{"compound": "orthorhombic PbZn₂O₃", "space_group": "Immm", "system": "P = 5 GPa", "method": "DFT (r2SCAN)", "CBM effective mass [mₑ]": 0.86}
{"compound": "hexagonal Li₂Ba₂AsBi", "space_group": "P6̄m2", "method": "DFT (r2SCAN)", "V/N [Å^3/atom]": 30.3}
{"compound": "trigonal GeSi₃", "space_group": "P3m1", "method": "DFT (r2SCAN)", "V/N [Å^3/atom]": 20.7}
{"compound": "Sr4CaHg", "space_group": "P4/mmm", "method": "PET-OMAD-S (machine-learned potential)", "C44 [GPa]": 12.93, "VRH Poisson's ratio": 0.237, "longitudinal wave velocity of the polycrystalline aggregate [km/s]": 2.804, "polycrystalline transverse sound velocity [km/s]": 1.645, "Debye temperature from elastic wave velocities [K]": 155.7}
{"compound": "orthorhombic Rh₃Zn", "space_group": "Imm2", "system": "+1.5% biaxial (100) strain at constant perpendicular cell length", "method": "DFT (PBEsol)", "calculated bandgap [eV]": 0.00}
{"compound": "CdPbP2", "space_group": "P-4m2", "method": "DFT-LDA", "power reflection coefficient at 589 nm [%]": 34.39, "index of refraction at 589 nm": 3.268, "extinction coefficient at 589 nm": 1.306, "index of refraction at 193 nm": 1.054, "extinction coefficient at 193 nm": 2.291}
{"compound": "orthorhombic Pd₂B", "space_group": "Pnnm", "system": "+2.25% biaxial (001) strain at constant perpendicular cell length", "method": "DFT (r2SCAN)", "calculated bandgap [eV]": 0.00}
{"compound": "tetragonal CdBe₂HgTe₄", "space_group": "I4̄2m", "method": "TPSS", "remark": "doubtful: it includes the strain energy of another functional's geometry", "ΔEf [eV per atom]": -0.26}
{"compound": "Pu2O2Se", "space_group": "P-3m1", "method": "hybrid DFT (HSE06)", "max. atomic spin moment ms [μB]": 4.326}
{"compound": "orthorhombic Ga₅Sb₂AsS₃", "space_group": "Pmm2", "method": "DFT (PBEsol)", "remark": "doubtful: the gap is so narrow that the bands may be inverted", "harmonic mean of the directional hole effective masses [mₑ]": 0.192}
{"compound": "AgCuCoSn", "space_group": "Pmmm", "system": "+4.5% shear strain between [010] and [100]", "method": "PET-OMAD-S (machine-learned potential)", "remark": "without LO-TO splitting", "ω_max(Γ) [cm^-1]": 233}
{"compound": "RbMgAs", "space_group": "P4/nmm", "system": "on the lattice of RbMgSb", "method": "rSCAN", "CBM effective mass [mₑ]": 0.14}
{"compound": "rhombohedral As₂SSe₂", "space_group": "R3̄m", "system": "uniaxial ε_[112̄0] = +2.4%, ε⊥ = 0", "method": "HSE06+D3", "calculated min. direct gap [eV]": 0.910, "harmonic mean of the directional hole effective masses [mₑ]": 0.399, "E_strain [meV atom⁻¹]": 4.714, "uniaxial stress σ (positive in tension) [GPa]": 2.917}
{"compound": "orthorhombic B₆NP₅", "space_group": "Pmm2", "system": "+3% (001) biaxial strain", "method": "r²SCAN+D4", "strong-absorption onset (α = 10 μm⁻¹) [eV]": 3.693, "power reflection coefficient at 589 nm [%]": 26.64, "index of refraction at 589 nm": 3.132, "extinction coefficient at 589 nm": 0.060, "index of refraction at 193 nm": 3.752, "extinction coefficient at 193 nm": 3.145}
{"compound": "monoclinic Bi₃SbV₄O₁₆", "space_group": "P2", "system": "+1.6% biaxial (100) strain at constant perpendicular cell length", "method": "revM06", "calculated min. direct gap [eV]": 4.954}
{"compound": "rhombohedral InGa₂B₂Bi₅", "space_group": "R3m", "system": "+2.4% (0001) biaxial strain", "method": "DFT (PBEsol)", "V/N [Å^3/atom]": 29.1}
{"compound": "cubic AgAuSn", "space_group": "F4̄3m", "method": "hybrid DFT (HSE06)", "V/N [Å^3/atom]": 22.5}
{"compound": "tetragonal Ta₄Pd", "space_group": "I4/m", "method": "EAM (force field)", "V/N [Å^3/atom]": 17.9}
{"compound": "monoclinic Ni₂AuAgSn₄", "space_group": "P2/m", "method": "BEEF-vdW", "ΔEf [eV per atom]": -0.13}
{"compound": "monoclinic Mg₂PbZnTe₄", "space_group": "Pm", "system": "+1% axial strain in the [100] direction", "method": "PET-MAD-S 1.6 (machine-learned potential)", "E_strain [meV atom⁻¹]": 0.329, "uniaxial stress σ (positive in tension) [GPa]": 0.316}
{"compound": "LaZrAgN", "space_group": "Cmcm", "method": "OFR2", "density of electronic states g(E) within roughly 0.2 eV on either side of the Fermi level [states/eV per atom]": 0.603}
{"compound": "B2 RuAl", "system": "+1.6% (110) biaxial strain", "method": "DFT-LDA", "V/N [Å^3/atom]": 13.2, "expt.": "unstrained RuAl (Pm-3m): volume = 13.39 Å³/atom (diffraction)"}
{"compound": "Mn3Cu2Zn3", "space_group": "Immm", "method": "DFT (r2SCAN)", "V/N [Å^3/atom]": 13.6}
{"compound": "hexagonal CaCdPH", "space_group": "P6₃mc", "system": "-2% (0001) biaxial strain", "method": "TASK", "calculated bandgap [eV]": 2.02}
{"compound": "CaMnAu2", "space_group": "Fm-3m", "method": "DFT (PBEsol)", "calculated bandgap [eV]": 0.00}
{"compound": "monoclinic Cs₃Au₂I", "space_group": "C2/c", "method": "hybrid DFT (HSE06)", "ΔE relative to the Immm configuration [meV atom⁻¹]": -0.097}
{"compound": "Ta2NbSnSe8", "space_group": "Pmm2", "method": "r²SCAN+rVV10", "V/N [Å^3/atom]": 23.6}
{"compound": "tetragonal Ta₃B₂", "space_group": "P4/mbm", "system": "-1.5% (110) biaxial strain", "method": "DFT (PBEsol)", "V/N [Å^3/atom]": 12.2}
{"compound": "Sc2CuAlO5", "space_group": "P3m1", "system": "on the lattice of Sc2CuGaO5", "method": "GW (G0W0@r²SCAN)", "calculated min. direct gap [eV]": 1.194}
{"compound": "Zr5Zn4Al", "space_group": "P4/mmm", "method": "hybrid DFT (HSE06)", "remark": "doubtful: it relaxed to a cell whose proportions differ from the given one's by over 8%", "bulk modulus K [GPa]": 111}
{"compound": "orthorhombic CoPtPd₂", "space_group": "Pmmm", "method": "DFT (PBEsol)", "bulk modulus K [GPa]": 227}
{"compound": "cubic Zn₆SnSiNF", "space_group": "F4̄3m", "method": "r²SCAN+SOC", "V/N [Å^3/atom]": 15.4}